## TiSiN$_{2}$F in No. 160
r2SCAN+rVV10 results
ΔE$_{f}$: -1.9 eV/atom

## KCuHfSe$_{3}$ in No. 63
r2SCAN+rVV10 results
ΔE$_{f}$: -1.3 eV/atom

## MgIr$_{4}$GaAl$_{2}$ in No. 123
DFT (r2SCAN) results
ΔE$_{f}$: -0.8 eV/atom

## MgAgP in No. 216
DFT (r2SCAN) results
ΔE$_{f}$: -0.4 eV/atom

## NaMgAlF$_{6}$ in No. 146
DFT (r2SCAN) results
ΔE$_{f}$: -3.7 eV/atom

## BaPtGa in P213
DFT (r2SCAN) results
ΔE$_{f}$: -0.9 eV/atom

## rock-salt LuSe in Fm-3m
r2SCAN+rVV10 results
ΔE$_{f}$: -1.8 eV/atom

## beta-LZC
r2SCAN+rVV10 results
ΔE$_{f}$: -2.2 eV/atom

## D03 tricopper antimonide
DFT (r2SCAN) results
ΔE$_{f}$: 0.2 eV/atom
experiment: Cu3Sb (phase not stated): formation enthalpy = -2.5 kcal/mol (298 K)

## ilmenite-type NiMnO$_{3}$
r2SCAN+rVV10 results
ΔE$_{f}$: -1.8 eV/atom

## Sn$_{4}$Se$_{3}$Cl$_{2}$ in No. 164
r2SCAN+rVV10 results
ΔE$_{f}$: -0.7 eV/atom

## Li$_{2}$BaHgSb$_{2}$ in No. 156
DFT (r2SCAN) results
ΔE$_{f}$: -0.8 eV/atom

## chalcopyrite CuInS2 in I-42d
hybrid DFT (HSE06) results
ΔE$_{f}$: -0.6 eV/atom
experiment: formation enthalpy = -0.574 eV per atom (give or take 0.034, from 902 to 1,110 K, by Knudsen-cell mass spectrometry)

## Hf$_{6}$CoIn$_{2}$ in No. 189
DFT (r2SCAN) results
ΔE$_{f}$: -0.2 eV/atom

## Li$_{2}$CuAs in No. 216
DFT (r2SCAN) results
ΔE$_{f}$: -0.5 eV/atom

## HfNb$_{3}$GaC$_{3}$ in No. 156
DFT-PBEsol results
ΔE$_{f}$: -0.7 eV/atom

## Nb$_{2}$Se$_{3}$ in No. 11
r2SCAN+rVV10 results
ΔE$_{f}$: -1.0 eV/atom

## α-potassium tetrabromozincate
r2SCAN+rVV10 results
ΔE$_{f}$: -1.6 eV/atom

## SiHI in No. 11
r2SCAN+D4 results
ΔE$_{f}$: -0.1 eV/atom

## BaTeCl$_{6}$ in No. 148
r2SCAN+rVV10 results
ΔE$_{f}$: -1.6 eV/atom

## BaMo$_{3}$N$_{6}$ in No. 182
DFT (r2SCAN) results
ΔE$_{f}$: -0.4 eV/atom

## Na$_{2}$CaMgSb$_{2}$ in No. 26
r2SCAN+rVV10 results
ΔE$_{f}$: -0.8 eV/atom

## MoSe$_{2}$O$_{7}$ in No. 1
r2SCAN+rVV10 results
ΔE$_{f}$: -1.2 eV/atom

## CsPbBiS$_{3}$ in No. 156
r2SCAN+rVV10 results
ΔE$_{f}$: -0.8 eV/atom